Simulation summary

ordered GaSe0.625S0.375 (space group P3m1, trigonal) was studied in r²SCAN+D3(BJ), where its unit cell dimension a equals 3.688 Å and its unit cell dimension c equals 31.71 Å. Within r²SCAN, La2NiN2 (space group I4/mmm, tetragonal) is found to have a unit cell dimension a of 3.760 Å and a unit cell dimension c of 12.05 Å. Zinc substituting for aluminum in BiAlB2O6 (space group C2, monoclinic) (1 in 4) was studied in GGA-PBEsol, where its unit cell dimension a equals 7.181 Å, its b lattice parameter equals 5.944 Å, its unit cell dimension c equals 7.060 Å, its doped-site bond distance d_avg, averaged over the 4 nearest neighbours equals 1.878 Å and its atomic volume change ΔΩ/Ω0 equals 1.875 %. Bismuth substituting for sulfur (site 1 of 2) in ordered PbS0.4Se0.2Te0.4 (space group C2, monoclinic) (1 in 6) was studied in r²SCAN, where its unit cell dimension a equals 7.701 Å, its b lattice parameter equals 22.20 Å, its unit cell dimension c equals 4.409 Å, its doped-site bond distance d_avg, averaged over the 6 nearest neighbours equals 3.170 Å and its atomic volume change ΔΩ/Ω0 equals 1.450 %. Within r²SCAN, Zr4PN2 (space group Cmcm, orthorhombic) is found to have a unit cell dimension a of 3.398 Å, a b lattice parameter of 10.87 Å and a unit cell dimension c of 11.40 Å. Arsenic substituting for tellurium (site 1 of 2) in W3S4Te2 (space group Cm, monoclinic) (1 in 6) was studied in r²SCAN+D3(BJ), where its unit cell dimension a equals 13.06 Å, its b lattice parameter equals 3.287 Å, its unit cell dimension c equals 10.02 Å, its doped-site bond distance d_avg, averaged over the 3 nearest neighbours equals 2.551 Å and its atomic volume change ΔΩ/Ω0 equals -1.859 %. Chlorine substituting for oxygen (site 1 of 2) in Rh2O3(II)-type Fe2O3 (1 in 24) was studied in r²SCAN (remark: doubtful: the run may have ended in a false, metastable or unconverged electronic or spin state), where its unit cell dimension a equals 7.316 Å, its b lattice parameter equals 5.106 Å, its unit cell dimension c equals 5.265 Å, its doped-site bond distance d_avg, averaged over the 4 nearest neighbours equals 2.293 Å and its atomic volume change ΔΩ/Ω0 equals -1.893 %. Within r²SCAN, Ga substituting for Si (site 2 of 3) in MoNi2Si3 (space group R3m) (1 in 12) is found to have a unit cell dimension a of 3.767 Å, a unit cell dimension c of 20.11 Å, a doped-site bond distance d_avg, averaged over the 4 nearest neighbours of 2.383 Å and an atomic volume change ΔΩ/Ω0 of 0.863 %. Barium substituting for hafnium (15-fold site) in Hf5Si3 (space group P-31m, trigonal) (1 in 30) was studied in r²SCAN, where its unit cell dimension a equals 7.891 Å, its unit cell dimension c equals 5.537 Å, its doped-site bond distance d_avg, averaged over the 15 nearest neighbours equals 3.333 Å and its atomic volume change ΔΩ/Ω0 equals 2.076 %. Measurements on ScV2Ga4 (I4/mmm) find a = 6.432, c = 5.216 Å (experimental value quoted from Grin et al.). Within r²SCAN, ScV2Ga4 (space group I4/mmm, tetragonal) is found to have a unit cell dimension a of 6.449 Å and a unit cell dimension c of 5.150 Å. Within GGA-PBEsol, Au substituting for Co (next to 10 Co and 2 Cu) in Co6Cu (space group C2/m) (1 in 30) is found to have a unit cell dimension a of 8.231 Å, a b lattice parameter of 2.475 Å, a unit cell dimension c of 7.418 Å, a doped-site bond distance d_avg, averaged over the 12 nearest neighbours of 2.553 Å and an atomic volume change ΔΩ/Ω0 of 1.896 %. Within r²SCAN, sulfur substituting for antimony (site 3 of 3) in InAl5As3Sb3 (space group P3m1, trigonal) (1 in 9) is found to have a unit cell dimension a of 4.215 Å, a unit cell dimension c of 20.69 Å, a doped-site bond distance d_avg, averaged over the 4 nearest neighbours of 2.479 Å and an atomic volume change ΔΩ/Ω0 of -1.616 %. Within r²SCAN, S substituting for O in rutile WO2 (space group P42/mnm) (12.5% S) (remark: doubtful: the cells may differ in a second way, such as a distortion that only some of them made, so their differences needn't come from the stated change) is found to have a unit cell dimension a of 5.048 Å and a unit cell dimension c of 2.811 Å. Within GGA-PBEsol, InGa4Bi (space group F-43m, cubic) is found to have a unit cell dimension a of 8.019 Å. When CuScO2 (R-3m) is measured, a = 3.223, c = 17.071 Å (3-layer polytype, powder X-ray diffraction). delafossite CuScO2 (space group R-3m, rhombohedral) was studied in HSE, where its unit cell dimension a equals 3.223 Å, its unit cell dimension c equals 17.05 Å, its crystal density equals 4.563 g/cc, its average nearest-neighbor distance equals 1.903 Å and its average distance between Sc and its 6 nearest neighbours equals 2.117 Å. Zr substituting for Al in Pt3Al (space group P4/mbm) (1 in 8) was studied in r²SCAN, where its unit cell dimension a equals 5.526 Å, its unit cell dimension c equals 7.818 Å, its doped-site bond distance d_avg, averaged over the 10 nearest neighbours equals 2.795 Å and its atomic volume change ΔΩ/Ω0 equals 1.173 %. Within r²SCAN, Hf4RhZn (space group P4/mmm, tetragonal) is found to have a unit cell dimension a of 3.251 Å and a unit cell dimension c of 10.82 Å. Within GGA-PBEsol, Ta2W2Mo3P7 (space group P3m1, trigonal) is found to have a unit cell dimension a of 3.228 Å and a unit cell dimension c of 22.54 Å. Within rev-vdW-DF2, chlorine substituting for sulfur in ordered W0.25Mo0.75S0.5Se1.5 (space group P-6m2, hexagonal) (1 in 6) is found to have a unit cell dimension a of 3.270 Å, a unit cell dimension c of 25.73 Å, a doped-site bond distance d_avg, averaged over the 3 nearest neighbours of 2.529 Å and an atomic volume change ΔΩ/Ω0 of 0.007 %. Within r²SCAN, Cu substituting for Co (next to 12 Co) in Co7Pt (space group Fm-3m) (1 in 28) is found to have a unit cell dimension a of 7.189 Å, a doped-site bond distance d_avg, averaged over the 12 nearest neighbours of 2.571 Å and an atomic volume change ΔΩ/Ω0 of 0.348 %. Within r²SCAN+D3(BJ), fluorine substituting for sulfur (site 4 of 4) in 6R-TaS2 (space group R3m, rhombohedral) (1 in 16) is found to have a unit cell dimension a of 3.333 Å, a unit cell dimension c of 35.97 Å, a doped-site bond distance d_avg, averaged over the 3 nearest neighbours of 2.305 Å and an atomic volume change ΔΩ/Ω0 of -0.005 %. Within r²SCAN, Sr2CaAl7 (space group P-4m2, tetragonal) is found to have a unit cell dimension a of 4.549 Å, a unit cell dimension c of 11.88 Å, a crystal density of 2.730 g/cc, an average nearest-neighbor distance of 2.865 Å and an average distance between Ca and its 8 nearest neighbours of 3.065 Å. Within r²SCAN, HfZr3WC5 (space group R3m, rhombohedral) is found to have a unit cell dimension a of 3.263 Å and a unit cell dimension c of 40.04 Å. Within r²SCAN, molybdenum substituting for vanadium in BaRuV2O8 (space group P-3m1, trigonal) (1 in 6) is found to have a unit cell dimension a of 5.547 Å, a unit cell dimension c of 7.145 Å, a doped-site bond distance d_avg, averaged over the 4 nearest neighbours of 1.766 Å and an atomic volume change ΔΩ/Ω0 of 1.397 %.